compound, space group, case, method, remark, result, experiment
GeCr2SiSe6, R3, "2D slab, 2L", DFT (r2SCAN), -, magnetic moment 0.60 μB/atom, -
Ta3CN2, P-6m2, -, DFT (PBE), -, cell length a 2.986 Å; c lattice constant 8.660 Å, -
TlGaSSe, -, sheet, HSE06@PBE, doubtful, E_vac − E_VBM 5.84 eV, -
(100) TiCrO4 surface, Pmn21, 7.3 Å thick layer, DFT (r2SCAN), -, CBM depth below vacuum 5.91 eV, -
(100) Hf3C2N surface, C2/m, 20.5 Å thick layer, DFT (PBE), -, work function Φ 2.82 eV, -
WSiC2, P63mc, "B_C (4-fold site), sublattice concentration 1/16", DFT (r2SCAN), doubtful: it includes the strain energy of another functional's geometry, energy of substitution 0.50 eV, -
PbFCl-type CaFCl, -, "Cs_Ca, sublattice concentration 1/8", DFT (r2SCAN), -, cell length a 3.986 Å; c lattice constant 7.031 Å; mean dopant-site bond length (CN = 4) 2.838 Å; relative change in volume per atom 8.531 %, -
(100) anti-Ruddlesden–Popper Ca4Bi2O surface, -, 11.7 Å thick layer, DFT (PBEsol), -, average nearest-neighbor distance 2.669 Å; geometric slab thickness excluding atomic radii 9.799 Å; closest atom–atom distance 2.273 Å, -
Ba3SrSn4O12, P-42m, -, rigid-ion Morse (force field), doubtful, cell volume per atom 13.9 Å3/atom, -
Ga13C2, R-3m, -, PBE+D3(BJ), doubtful, density of states within about 0.4 eV of the Fermi energy 0.251 states/eV per atom, -
lanthanum hexaboride, Pm-3m, "Zr_La, sublattice concentration 1/4", DFT (r2SCAN), -, density of states within about 0.4 eV of the Fermi energy 0.132 states/eV per atom, -
FeSi-type RuSi, P213, -, hybrid DFT (HSE06), "doubtful: the step to a band edge, which was taken from another method's bands, may not hold here", calculated smallest valence-to-conduction band gap at the same k-point 0.737 eV, band gap 0.26 eV (electrical transport)